{"formula": "cubic Ba2 O7 Os2", "sg": "Fd-3m, no. 227", "xc": "PET-OMat-S (machine-learned potential)", "longitudinal speed of sound in a polycrystal [km/s]": 5.640, "transverse speed of sound in a polycrystal [km/s]": 2.966, "elastic Debye temperature [K]": 404.9}
{"formula": "orthorhombic Co4 Nb2 Ni1 W1", "sg": "Pmmm, no. 47", "xc": "GGA-PBEsol", "volume [Å³/atom]": 12.4}
{"formula": "orthorhombic Ga1 O1", "sg": "Imm2, no. 44", "xc": "GGA-PBEsol", "bulk modulus [GPa]": 69}
{"formula": "Tl4SiC4", "sg": "P63mc", "xc": "r²SCAN", "elastic constant C33 [GPa]": 109.3, "elastic constant C44 [GPa]": 20.87, "Poisson's ratio (Hill average)": 0.350, "longitudinal speed of sound in a polycrystal [km/s]": 3.495, "transverse speed of sound in a polycrystal [km/s]": 1.678, "elastic Debye temperature [K]": 216.8}
{"formula": "rhombohedral As2 In5 N2 P1", "sg": "R3m, no. 160", "xc": "GGA-PBEsol", "volume [Å³/atom]": 22.1}
{"formula": "cubic Ga1 Ge1 Nb6", "sg": "Pm-3, no. 200", "xc": "N12", "volume [Å³/atom]": 16.8}
{"formula": "C22H15Cl2O6P", "sg": "P1", "measured": "a = 7.971, b = 8.391, c = 9.517 Å (293 K, on the paper's own axes)", "xc": "rVV10", "lattice constant a [Å]": 7.851, "lattice constant b [Å]": 8.221, "lattice constant c [Å]": 9.448, "density [g/cm³]": 1.545, "mean distance to the nearest neighbour [Å]": 1.202}
{"formula": "orthorhombic Na2 Ni1 O2", "sg": "Immm, no. 71", "case": "(100) in-plane biaxial strain of -1.5%, no out-of-plane cell relaxation", "xc": "r²SCAN", "mean distance to the nearest neighbour [Å]": 2.034, "shortest distance from Na to its first shell of neighbours [Å]": 2.269, "longest distance from Na to its first shell of neighbours [Å]": 2.271}
{"formula": "tetragonal H8 Si1", "sg": "I-4m2, no. 119", "xc": "r2SCAN+D3(BJ)", "calculated band gap [eV]": 7.72}
{"formula": "SrAg2SnS4", "sg": "I222", "xc": "PET-OMAD-S+D3(BJ) (machine-learned potential)", "volume [Å³/atom]": 21.8}
{"formula": "rutile MnF2", "sg": "P42/mnm", "xc": "GGA-PBEsol", "net moment [μB/atom]": 0.00}
{"formula": "Cd5OS4", "sg": "I-4m2", "xc": "r²SCAN", "lattice constant a [Å]": 4.100, "lattice constant c [Å]": 27.73, "density [g/cm³]": 5.032, "mean distance to the nearest neighbour [Å]": 2.453}
{"formula": "orthorhombic Ni3 O4", "sg": "Cmmm, no. 65", "case": "(001)-plane biaxial strain: -1.5%", "xc": "PET-OMAD-S (machine-learned potential)", "volume [Å³/atom]": 9.1}
{"formula": "Cu2Ge2SSe3", "sg": "I4/mmm", "case": "at 4 GPa", "xc": "r²SCAN", "lattice constant a [Å]": 5.245, "lattice constant c [Å]": 10.21, "density [g/cm³]": 6.402, "mean distance to the nearest neighbour [Å]": 2.523, "mean distance from the Cu site to its 6 nearest neighbours [Å]": 2.599}
{"formula": "hexagonal Ge1 Mn1 Ni1", "sg": "P6₃/mmc, no. 194", "case": "90° spin spiral", "xc": "r²SCAN", "net moment [μB/atom]": 0.00}
{"formula": "monoclinic C4 Ta1 W2 Zr1", "sg": "P2/m, no. 10", "xc": "HISS", "density of states within about 0.2 eV of the Fermi level [states/eV per atom]": 0.248}
{"formula": "YTiAu6", "sg": "P1", "case": "P1 order with 67% unlike pairs", "xc": "HSE", "calculated band gap [eV]": 0.00}
{"formula": "rhombohedral Co1 O2 Pt1", "sg": "R-3m, no. 166", "measured": "band gap 0 eV (delafossite 3R, metallic, no gap)", "xc": "TM", "calculated band gap [eV]": 0.00}
{"formula": "tetragonal Al2 Cd1 Fe1 Rh4", "sg": "P4/mmm, no. 123", "xc": "MACE-MPA-0 (machine-learned potential)", "elastic constant C44 [GPa]": 97.82, "Poisson's ratio (Hill average)": 0.321, "longitudinal speed of sound in a polycrystal [km/s]": 5.596, "transverse speed of sound in a polycrystal [km/s]": 2.871, "elastic Debye temperature [K]": 393.1}
{"formula": "cubic Bi4 Cd3 Cu4 Sn1", "sg": "P-43m, no. 215", "xc": "r²SCAN", "lattice constant a [Å]": 6.513, "density [g/cm³]": 9.291, "mean distance to the nearest neighbour [Å]": 2.812}
{"formula": "tetragonal Li1 Na1 Ra1 S4 Sn1", "sg": "I-4, no. 82", "case": "in the NaLiRaSnSe₄ lattice", "xc": "HSE", "mean distance to the nearest neighbour [Å]": 2.651, "mean distance from the S site to its 3 nearest neighbours [Å]": 2.667}
{"formula": "orthorhombic Br1 H3 Sn1", "sg": "Cmc2₁, no. 36", "xc": "PBEsol+D3(BJ)", "remark": "without LO-TO splitting", "top optical phonon [cm-1]": 1906}
{"formula": "tetragonal Sc1 Si2", "sg": "I4/mmm, no. 139", "xc": "HSE", "remark": "doubtful: it includes the strain energy of another functional's geometry", "energy of formation [eV/atom]": -0.25}
{"formula": "InGa2BSb4", "sg": "R3m", "xc": "rev-vdW-DF2", "density of states within about 0.2 eV of the Fermi level [states/eV per atom]": 0.078}